Simulation summary

At the r²SCAN+U level, lithium nickel fluoride (Li2Ni3F8) (P4332, no. 212) shows a B0 of 55 GPa. According to r²SCAN+DMFT at 600 K with a fixed double counting, paramagnetic, erbium nickel silicide (ErNiSi) (Pnma, no. 62) (remark: 4f levels left out; 4f moments left out) has a band gap of the paramagnetic state from DMFT of 0.0 eV, a DMFT mass enhancement of 1.10, a Sommerfeld coefficient γ per formula unit from DMFT of 4.4 mJ/(mol K²), a maximum instantaneous local moment along a single axis (DMFT) of 0.99 Bohr magnetons and a largest long-time local moment (z component, paramagnetic DMFT) of 0.00 Bohr magnetons. According to DFT (r2SCAN), lithium orthoantimonate (Li3SbO4) (P2/c, no. 13) has a crystallographic density Dx of 4.55 g/cm3, a decomposition energy ΔEd (compound minus competing phases) of -44 meV per atom and a cohesive energy (E_coh) of 4.33 eV per atom. According to DFT (r2SCAN), sodium titanium selenide (NaTiSe2) (R-3m, no. 166) has an average volume per atom of 21 Å3/atom. According to r²SCAN+rVV10, KSnSb (P63mc) has a magnetization M of 0.0 μB per atom. According to r²SCAN+DMFT at 600 K with a fixed double counting, paramagnetic, Fe6Ge2Si (P-62m, no. 189) has a band gap of the paramagnetic state from DMFT of 0.0 eV, a maximum instantaneous local moment along a single axis (DMFT) of 2.26 Bohr magnetons and a largest long-time local moment (z component, paramagnetic DMFT) of 1.70 Bohr magnetons. According to hybrid DFT (HSE06), Ba3Zr2O7 (I4/mmm) has a magnetization M of 0.0 μB per atom. According to DFT (r2SCAN), Ho5Ni19P12 (P-62m) has an E_form of -0.9 eV per atom. According to DFT (r2SCAN), titanium manganese boride (Ti3MnB4) (Pm, no. 6) (non-spin-polarized) has a B0 of 235 GPa. At the DFT (r2SCAN) level, the (111) facet of double perovskite Ca2ScSbO6 shows a surface energy σ of 1.5 J/m². At the DFT (r2SCAN) level, the (001) facet of K2NiF4-type dibarium stannate shows an ionisation energy of 3.8 eV. At the DFT (r2SCAN) level, barium yttrium aluminum oxide (Ba6Y2Al4O15) (P2/c, no. 13) shows a magnetization M of 0.0 μB per atom. At the DFT (r2SCAN) level, magnesium aluminum germanide (MgAl2Ge2) (P-3m1, no. 164) shows an elastic shear modulus of 38 GPa and an elastic modulus (E) of 96 GPa. According to DFT (r2SCAN), Tb4ZnSi3 (Pmm2) has an elastic shear modulus of 56.3 GPa and an elastic modulus (E) of 138 GPa. At the DFT (r2SCAN) level, intermetallic MnFe2Ga3 (Cmmm, no. 65) shows an average volume per atom of 13 Å3/atom. At the hybrid DFT (HSE06) level, calcium lutetium oxide (CaLu2O4) (Pnma, no. 62) shows a theoretical E_gap of 5.3 eV. According to DFT (r2SCAN), strontium lead titanium oxide (SrPbTi2O6) (I4mm, no. 107) has a crystallographic density Dx of 6.56 g/cm3, a decomposition energy ΔEd (compound minus competing phases) of 8 meV per atom and a cohesive energy (E_coh) of 6.08 eV per atom. According to r²SCAN+rVV10, SiPN3 (P21, no. 4) has a crystallographic density Dx of 3.02 g/cm3, a decomposition energy ΔEd (compound minus competing phases) of 7 meV per atom and a cohesive energy (E_coh) of 5.42 eV per atom. According to G₀W₀@HSE06 with spin-orbit coupling, orthorhombic BaZn2As2 has an E_inv (G0W0, negative for inverted bands) of 1.52 eV and a class margin from G₀W₀ quasiparticle energies of 1.52 eV. According to DFT (r2SCAN), the (111) facet of CrB-type HfNi (non-spin-polarized) has a surface energy σ of 2.0 J/m². At the diffusion Monte Carlo on cohesion (with LDA's fixed nodes) level, stibioclaudetite (SbAsO3) (P21/c) shows a cohesive energy E_coh from diffusion quantum Monte Carlo of 4.08 eV per atom. At the r²SCAN+U level, the (100) surface of Ba4FeTaO8 (Cmmm) shows an ionisation energy of 3.0 eV. At the DFT-PBEsol level, ZnCo2O5 (C2/m) shows an E_form of -1.0 eV per atom. According to DFT (r2SCAN), intermetallic Y2FeIr3 (P63/mmc, no. 194) has a maximum on-site magnetic moment of 3.10 Bohr magnetons, a net magnetization of 0.00 T, an absolute spin polarisation at the Fermi level of 0.00 % and a lowest energy among non-FM spin configurations, referenced to FM of -56.1 meV per magnetic atom. At the r²SCAN+DMFT at 600 K with a fixed double counting, paramagnetic level, titanium gallium carbide (Ti4GaC2) (Cmcm, no. 63) shows a band gap of the paramagnetic state from DMFT of 0.0 eV, a DMFT mass enhancement of 1.14, a Sommerfeld coefficient γ per formula unit from DMFT of 9.6 mJ/(mol K²), a maximum instantaneous local moment along a single axis (DMFT) of 1.55 Bohr magnetons and a largest long-time local moment (z component, paramagnetic DMFT) of 0.11 Bohr magnetons. At the r²SCAN+rVV10 level, lithium strontium antimonide (LiSrSb) (Pnma, no. 62) shows an E_form of -1.1 eV per atom. According to r²SCAN+rVV10, CaB2C6 (Fmm2, no. 42) has a B0 of 141 GPa. According to DFT (r2SCAN), intermetallic Th2Ni2Pd (P4/mbm, no. 127) has a magnetization M of 0.0 μB per atom. At the an optimally tuned hybrid (PBE-based, with a spin-orbit correction) level, cesium magnesium triiodide (CsMgI3) (P63/mmc, no. 194) shows a theoretical difference between the minimum direct gap and the fundamental gap with the optimally tuned hybrid functional of 0.03 eV. At the DFT (r2SCAN) level, iron monoaluminide (FeAl) (P4/mmm, no. 123) shows an average volume per atom of 13 Å3/atom. Measurements on FeAl (Pm-3m) find a volume of 12.32 Å³/atom (diffraction). At the DFT (r2SCAN) level, NaGaH3 (P21/c) shows a magnetization M of 0.0 μB per atom. According to DFT (r2SCAN), Al5TaN6 (C2/m) has an elastic shear modulus of 150 GPa and an elastic modulus (E) of 379 GPa.